First-principles data

Within DFT (PBE), RuNiGeSi in Pm is found to have a cell parameter a of 5.541 Å, a cell parameter along the b axis of 3.118 Å, a c-axis length of 6.365 Å, a crystal density of 7.868 g/cm^3, a mean nearest-neighbor separation of 2.384 Å and a β (conventional cell) of 90.30 °.
Within DFT (PBEsol), SnPbS2 in P4/mmm is found to have a cell parameter a of 4.116 Å, a c-axis length of 5.815 Å, a crystal density of 6.574 g/cm^3, a mean nearest-neighbor separation of 2.908 Å and a shortest interatomic distance of 2.908 Å. In the lab, SnPbS2 (teallite, Pnma) shows a density of 6.36 g/cm³ (measured specific gravity).
Within r2SCAN meta-GGA, C54 TiSi2 is found to have a cell parameter a of 4.785 Å, a cell parameter along the b axis of 8.239 Å and a c-axis length of 8.519 Å. Experimentally, it has a = 4.8, b = 8.268, c = 8.552 Å (diffraction, on the paper's own axes).
Y incorporated on the La sublattice (site 2 of 2) in C-type La2O3 (1 in every 16 substituted) was studied in r2SCAN meta-GGA, where its cell parameter a equals 11.33 Å, its average distance from the dopant site to its 6 nearest neighbors equals 2.326 Å and its change in average atomic volume equals -1.242 %.
Within DFT (PBE), Sc incorporated on the Zr sublattice in ZrTi3Si4 in Pm (-2.4% biaxial strain in the (100) plane (indexed on the ordered cell), 1 in 4) is found to have a cell parameter a of 5.166 Å, a cell parameter along the b axis of 3.599 Å, a c-axis length of 6.514 Å, an average distance from the dopant site to its 7 nearest neighbors of 2.683 Å and a change in average atomic volume of -0.034 %.
MgGeBr6 in R3 was studied in PBE+D3(BJ), where its cell parameter a equals 6.512 Å, its c-axis length equals 18.51 Å, its crystal density equals 4.224 g/cm^3, its mean nearest-neighbor separation equals 2.533 Å and its average interlayer spacing equals 6.169 Å.
Within DFT-LDA, Al incorporated on the Si sublattice (next to 5 Si and 5 W) in W2GeSi3 in Aem2 (with 16.7% aluminum) is found to have a cell parameter a of 9.087 Å, a cell parameter along the b axis of 4.542 Å, a c-axis length of 7.967 Å, an average distance from the dopant site to its 10 nearest neighbors of 2.643 Å and a change in average atomic volume of 1.270 %.
As incorporated on the Ge sublattice in WGeSi in I4mm (1 in every 9 substituted) was studied in DFT (PBEsol), where its cell parameter a equals 3.256 Å, its c-axis length equals 8.027 Å, its average distance from the dopant site to its 10 nearest neighbors equals 2.677 Å and its change in average atomic volume equals 0.276 %.